First-principles data

When MoVS2Se2 [P-6m2] (3 GPa) is calculated with LDA, the volume is 17.0 Å³ per atom. We ran r2SCAN on SnCaLi [P-6m2] and found that its volume is 25.0 Å³ per atom. When Zr5CN4 [C2/m] (ε_biax = +3% in the (001) plane) is calculated with MACE-MPA-0 (machine-learned potential), the volume is 12.9 Å³ per atom. When AgCu3Br4 [P-43m] is calculated with r2SCAN, the volume is 24.4 Å³ per atom. When NbTiSr2O6 [P4/mmm] (ε_biax = +1.2% in the (110) plane) is calculated with MACE-MPA-0 (machine-learned potential), the volume is 13.2 Å³ per atom. We ran TPSS on ordered Sn0.5Ge1.5Pb [I-4m2] ([100] axis strained uniaxially by +4.5%) and found that its volume is 32.5 Å³ per atom. When Sn2Ni3Sb2 [Cm] (ε_biax = +3% in the (001) plane) is calculated with PBEsol, the volume is 18.4 Å³ per atom. When Zr3Pb2CaO9 [P4mm] (ε_biax = -0.5% in the (001) plane) is calculated with PBEsol, the volume is 14.2 Å³ per atom. When cobalt orthosilicate (Co2SiO4) [Fd-3m] (ε_biax = +2.4% in the (110) plane) is calculated with rigid-ion Morse (force field), the volume is 10.0 Å³ per atom. Experiment gives unstrained Co2SiO4 (Pnma) a volume of 10.62 Å³/atom (diffraction). We ran LDA on GaIn2N3 [P3m1] and found that its volume is 13.8 Å³ per atom. We ran r2SCAN on zinc sulfide (ZnS) [P3m1] and found that its volume is 19.6 Å³ per atom. In experiments on ZnS (8-layer polytype, P63mc), the volume is 19.71 Å³/atom (diffraction). When LiHTaNbO6 [R3] is calculated with SCAN, the volume is 9.7 Å³ per atom. When WMoN2 [Cc] (-2% biaxial strain in the (001) plane) is calculated with PBEsol, the volume is 9.7 Å³ per atom. When PtPd2Fe [Pmmm] is calculated with r2SCAN+rVV10, the volume is 14.4 Å³ per atom. When NiTiSi2 [P4/mmm] ([001] axis strained uniaxially by +2.4%) is calculated with PBEsol, the volume is 12.6 Å³ per atom. We ran PBE on MgCd5S3Se3 [P3m1] (-1.5% biaxial strain in the (0001) plane) and found that its volume is 27.0 Å³ per atom. We ran PET-MAD-S 1.6 (machine-learned potential) on In2AsN [P-4m2] (ε_biax = -3% in the (001) plane) and found that its volume is 20.8 Å³ per atom. We ran r2SCAN on CsCl-type lead telluride and found that its volume is 31.7 Å³ per atom. In the lab, PbTe (Fm-3m) shows a volume of 33.61 Å³/atom (298 K, diffraction). When Mo2W [P-3m1] is calculated with PET-MAD-S 1.6 (machine-learned potential), the volume is 15.9 Å³ per atom. We ran PBEsol on ordered Mg0.5Zn0.5O [P3m1] ([0001] axis strained uniaxially by +2%) and found that its volume is 11.9 Å³ per atom. When NbMo3 [Pm-3m] is calculated with PBE, the volume is 16.7 Å³ per atom. We ran PBEsol on bismuth chromite (BiCrO3) [R32] ([0001] axis strained uniaxially by -2%) and found that its volume is 12.5 Å³ per atom. In the lab, unstrained BiCrO3 (C2/c) shows a volume of 11.77 Å³/atom (80 K, diffraction). We ran RPBE on Cu2TaTi [Pmm2] and found that its volume is 15.4 Å³ per atom. When tungsten phosphide (WP) [P-6m2] is calculated with r2SCAN, the volume is 14.5 Å³ per atom. In the lab, WP (Pnma) shows a volume of 14.39 Å³/atom (diffraction).